Computed values

Compound; Symmetry; System; Functional; Remark; Atomic volume [Å³ per atom]; measured
orthorhombic ordered Rb0.75K0.25I; Cmmm, No. 65; -; r2SCAN+D3(BJ)-ATM; -; 47.9; -
B2 CoHf; Pm-3m; -; r2SCAN; "not the ground state; doubtful"; 15.9; volume 15.84 Å³/atom (diffraction)
orthorhombic InAl2GaP3As; Amm2, No. 38; -; HSE06; -; 22.3; -
hexagonal ZrGa2; P6/mmm, No. 191; -; r2SCAN; -; 17.7; ZrGa2 (Cmmm): volume 17.69 Å³/atom (diffraction)
rhombohedral ordered ZrS1.75Te0.25; R3m, No. 160; -; BLYP; -; 26.8; -
rhombohedral Ba2AgCu; R3m, No. 160; -1% biaxial strain in the (11-20) plane; HISS; -; 40.1; -
Sc4InGeC2; P-6m2; -; HSE06; -; 17.6; -
orthorhombic BeHgMgTe3; Imm2, No. 44; -; PBEsol; -; 29.6; -
tetragonal V2Ru3Zn; P4/mmm, No. 123; -; PET-MAD-S 1.6 (machine-learned potential); -; 13.5; -
rhombohedral Si3C; R3m, No. 160; at 7.5 GPa; r2SCAN; doubtful: the k-mesh, or the interpolation on it, may be too coarse; 13.6; -
orthorhombic germanium oxide (GeO2); Pna21, No. 33; -; HSE06; -; 16.2; GeO2 (P42/mnm): volume 9.26 Å³/atom (diffraction)
tetragonal MgPbP2; I-42d, No. 122; -; LDA; -; 25.4; -
Cd2ZnSeSTe; C2; -; r2SCAN+D4; -; 27.2; -
cubic ordered Sc0.75Al0.25N; Pm-3m, No. 221; at 6 GPa; MACE-MPA-0 (machine-learned potential); -; 10.6; -
orthorhombic Mo4CuPt3; Amm2, No. 38; -; PBEsol; -; 14.6; -
cubic calcium fluorotitanate (CaTiF6); Fm-3m, No. 225; -; HSE06; -; 17.6; CaTiF6 (R-3m): volume 16.99 Å³/atom (diffraction)
trigonal InYAl4; P-3m1, No. 164; -; PET-OMat-S (machine-learned potential); -; 20.3; -
NaInH4; Cmcm; -; r2SCAN+D3(BJ); -; 14.4; -
rhombohedral KIrSe2; R3m, No. 160; -; HISS+SOC; -; 22.9; -
rhombohedral Ga3Al2P2As3; R3m, No. 160; -; r2SCAN; -; 21.8; -
trigonal RbKCd2P2; P-3m1, No. 164; -; r2SCAN; -; 28.9; -
Ta2GeC; P63/mmc; -; OFR2; -; 14.1; -
MgRuNi2C; P4/mmm; -; r2SCAN; -; 11.5; -
orthorhombic Zr4Pd4Li3Ag; Imm2, No. 44; -; PBEsol; -; 16.9; -
orthorhombic ordered Al0.5In0.5N; Pmc21, No. 26; -; PBEsol; -; 12.8; -
monoclinic Zn6Se2Te3S; C2, No. 5; -; r2SCAN; -; 21.3; -
ε-Cu3Sn; Pmmn, No. 59; -1.2% biaxial strain in the (010) plane; PBEsol; -; 13.7; unstrained Cu3Sn (Pmmn): volume 14.05 Å³/atom (diffraction)
hexagonal AsSBr; P63mc, No. 186; -; PET-OMat-S+D3(BJ) (machine-learned potential); -; 24.3; -
Ta2Mn3Be; R-3m; -; MACE-MPA-0 (machine-learned potential); -; 12.6; -
CsNaZnS2; C2/c; -; BLYP+D3(BJ); -; 25.6; -
tetragonal Zn3S2Te; I-4m2, No. 119; +3.6% biaxial strain in the (001) plane; Stillinger-Weber (force field); -; 23.3; -
monoclinic Ca6Se3S2; C2/m, No. 12; -; MACE-MPA-0+D3(BJ) (machine-learned potential); -; 26.0; -